Calculated properties

Task: estimate the HSE result for orthorhombic Ga4CO4 (Cmc21, #36).
Answer: calculated band gap 4.20 eV

Task: estimate the r²SCAN+U result for tetragonal GaCrMoO6 (P42nm, #102).
Answer: electron density of states mass 5.4 m_e, effective density of conduction states at 300 K 3.1e+20 per cm³, distance to the next conduction band of its spin 0.01 eV, hole mass 5.6 m_e, hole density of states mass 10 m_e and effective density of valence states at 300 K 8.5e+20 per cm³

Task: estimate the r²SCAN result for Ti2WPd (P4/mmm).
Answer: interband ε2 (0.5 eV) 60, interband ε2 (0.75 eV) 53, interband ε2 (1 eV) 36, interband ε2 (1.25 eV) 33, interband ε2 (1.5 eV) 31 and interband ε2 (2 eV) 31

Task: estimate the r²SCAN result for monoclinic Ba6Pd2O (P21/c, #14).
Answer: nearest neighbours (Ba–O) 2.68 Å and nearest neighbours (Ba–Pd) 3.16 Å

Task: estimate the r²SCAN+rVV10 result for tetragonal NpOCl4 (I4/m, #87).
Answer: energy above hull 25 meV/atom, cohesive energy 4.11 eV/atom, density 4.22 g/cm³ and formation energy with spin-orbit coupling -1.978 eV/atom

Q: What does r²SCAN give for Cu3Au-type VIr3?
A: The mean Bader basin volume (V) is 8.4 Å³ and the mean Bader basin volume (Ir) is 15.6 Å³.

Task: estimate the r²SCAN+rVV10 result for monoclinic La4SbPTe2 (P2/m, #10).
Answer: mean Bader charge (La) 1.58 e, mean Bader charge (Sb) -1.69 e, mean Bader charge (P) -1.89 e and mean Bader charge (Te) -1.37 e

Q: What does r²SCAN give for rhombohedral Fe3Pt (R-3m, #166)?
A: The interband ε2 (0.5 eV) is 52, the interband ε2 (0.75 eV) is 38, the interband ε2 (1 eV) is 29, the interband ε2 (1.25 eV) is 23, the interband ε2 (1.5 eV) is 19 and the interband ε2 (2 eV) is 19.

Q: What does r²SCAN give for Sc2Pt2GeSi3 (Cm)?
A: The elastic constant (C46) is -7.0 GPa.

Task: estimate the r²SCAN result for orthorhombic IrGaGe2 (Cmcm, #63).
Answer: formation energy -0.19 eV per atom

In experiments on SiB3 (Imma), the band gap is 2.0 eV (diffuse reflectance).
Task: estimate the GW (G₀W₀@r²SCAN) result for SiB3 (Imma).
Answer: calculated least direct gap 2.26 eV, quasiparticle weight at valence top 0.78 and quasiparticle weight at conduction bottom 0.78

Q: What does r²SCAN give for CaVAsO6 (P-31c)?
A: The nearest neighbours (As–O) is 1.83 Å, the nearest neighbours (V–O) is 1.87 Å and the nearest neighbours (Ca–O) is 2.38 Å.

Q: What does r²SCAN+rVV10 give for monoclinic NiIrTe4 (P2/m, #10)?
A: The formation energy is -0.29 eV per atom.

Q: What does r²SCAN give for hexagonal YScCSe (P63mc, #186)?
A: The shear modulus is 75.4 GPa, the Young's modulus is 185 GPa, the Poisson ratio is 0.23, the density is 5.09 g/cm³, the hydrostatic bulk modulus is 112 GPa and the universal anisotropy index is 0.05.

Q: What does r²SCAN give for LaTbS3 (Pnma)?
A: The formation energy is -2.48 eV per atom.

Task: estimate the r²SCAN result for monoclinic Cr3RhAs4 (P2/m, #10).
Answer: shear modulus 59.4 GPa, Young's modulus 152 GPa, Poisson ratio 0.28, density 6.98 g/cm³, hydrostatic bulk modulus 114 GPa and universal anisotropy index 0.57